According to r2SCAN, LiS [P6_3/mmc, #194] has an atomic volume of 16 Å3/atom. At the PBEsol level, GaAlO3 [R3c, #161] shows an atomic volume of 9 Å3/atom. According to PBE, zinc-blende TiC [F-43m] has an atomic volume of 13 Å3/atom. Experiment gives TiC (Fm-3m) a volume of 10.13 Å³/atom (diffraction). At the r2SCAN level, HoBi [Fm-3m] shows an atomic volume of 32 Å3/atom. As measured, it has a volume of 30.20 Å³/atom (diffraction). At the PBE level, GdSc2InO6 [P-3m1, #164] shows an atomic volume of 12 Å3/atom. According to PET-MAD-S 1.6 (machine-learned potential), SnSi2 [Cm, #8] has an atomic volume of 25 Å3/atom. According to LDA, BaSrZn2O2S2 [Amm2] has an atomic volume of 18 Å3/atom. According to r²SCAN+rVV10, SnO [Pmn2_1, #31] has an atomic volume of 19 Å3/atom. In the lab, SnO (P4/nmm) shows a volume of 18.13 Å³/atom (296 K, diffraction). According to PBE, Na3TaNb2O9 [P-3m1, #164] has an atomic volume of 13 Å3/atom. At the PBE+D4 level, HgCd2S2Se [P3m1] shows an atomic volume of 27 Å3/atom. According to PBEsol, TaNbN2 [Imm2, #44] has an atomic volume of 11 Å3/atom. At the MACE-MPA-0 (machine-learned potential) level, Ta2N [I4_1/amd, #141] (remark: doubtful: it relaxed to a cell whose proportions differ from the given one's by over 8%) shows an atomic volume of 13 Å3/atom. According to PBE, HfZrO4 [I4_1/a, #88] has an atomic volume of 11 Å3/atom. At the r2SCAN level, Lu2Se3 [Immm] shows an atomic volume of 27 Å3/atom. According to PBEsol, Sc2AlInO6 [Cm, #8] has an atomic volume of 12 Å3/atom. According to PET-OMat-S (machine-learned potential), GaAl3 [Cmmm] has an atomic volume of 17 Å3/atom.